Computed values

r2SCAN+rVV10 run on CeNdH2Br4 in P-6m2 finished: V/N = 24.3 Å³ per atom
r2SCAN run on AlAs3O9 in Cc finished: V/N = 13.0 Å³ per atom
r2SCAN run on Ca3Cr2H12 in P-3m1 finished: V/N = 10.3 Å³ per atom
r2SCAN run on Ca3Ir2B in C2/c finished: V/N = 21.9 Å³ per atom
r2SCAN run on Sc2AlSn2 in Immm finished: V/N = 22.5 Å³ per atom
r2SCAN run on La2Sn3 in P-1 finished: V/N = 30.2 Å³ per atom
r2SCAN run on NaHg6Tl in P4/mmm finished: V/N = 26.1 Å³ per atom
r2SCAN run on Ca2PdCuP2 in P-6m2 finished: V/N = 19.2 Å³ per atom
r2SCAN run on Ag4SeF2 in Fdd2 finished: V/N = 17.9 Å³ per atom
r2SCAN+rVV10 run on RuZnSb6 in C2/m finished: V/N = 26.3 Å³ per atom
r2SCAN+rVV10 run on Sr8Bi4H2O in I4/mmm finished: V/N = 29.5 Å³ per atom
r2SCAN run on Cs2Sb3O(PO4)3 in P-1 finished: V/N = 17.5 Å³ per atom [observed: volume = 17.13 Å³/atom (302 K, diffraction)]
r2SCAN run on Mo11Cr5 in Pm finished: V/N = 14.8 Å³ per atom
r2SCAN+rVV10 run on Ge(BF4)2 in C2/m finished: V/N = 10.9 Å³ per atom
r2SCAN+rVV10 run on CsMg4AsP2 in P4/mmm finished: V/N = 25.5 Å³ per atom
r2SCAN run on Sc5As2 in C2/c finished: V/N = 21.4 Å³ per atom
r2SCAN+rVV10 run on CaYbI4 in P2/m finished: V/N = 39.9 Å³ per atom
r2SCAN run on Y2Pd3Ag4 in C2/m finished: V/N = 18.5 Å³ per atom
r2SCAN run on WCr2Ni9 in P4/mmm finished: V/N = 11.3 Å³ per atom
r2SCAN run on YSc5Ni2 in Cmcm finished: V/N = 21.9 Å³ per atom
r2SCAN+rVV10 run on C15H7NO3S in P-1 finished: V/N = 10.6 Å³ per atom
r2SCAN+U+rVV10 run on K2NaCrCl6 in Fm-3m finished: V/N = 24.8 Å³ per atom
r2SCAN run on LaAu2Ge in P63/mmc finished: V/N = 22.6 Å³ per atom
r2SCAN run on YAu2Al5 in Immm finished: V/N = 18.5 Å³ per atom
r2SCAN run on A15 Nb3Si in Pm-3n finished: V/N = 16.6 Å³ per atom [observed: Nb3Si (Pm-3m): volume = 18.79 Å³/atom (diffraction)]
r2SCAN run on Sr2CuZn4Ge3 in P-4m2 finished: V/N = 19.5 Å³ per atom
r2SCAN run on ThOs2Si2 in I4/mmm finished: V/N = 17.4 Å³ per atom
r2SCAN run on Y12Cu5Sn in Immm finished: V/N = 26.0 Å³ per atom
r2SCAN+rVV10 run on La6Ir2SeS3 in C2/m finished: V/N = 26.6 Å³ per atom
r2SCAN run on LiLaSbH in P4/nmm finished: V/N = 20.2 Å³ per atom
r2SCAN run on LaRhGeO in P4/nmm finished: V/N = 18.5 Å³ per atom
r2SCAN+rVV10 run on SrLaSe2 in R-3m finished: V/N = 29.0 Å³ per atom